BaSrCl4 (P4/mmm) (1 + 1 superlattice) was studied in PET-MAD-S 1.6 (machine-learned potential), where its V/N equals 31 Å3/atom.
Within WC, wurtzite HgSe is found to have a V/N of 29 Å3/atom. Measurements on HgSe (F-43m) find a volume of 27.98 Å³/atom (diffraction).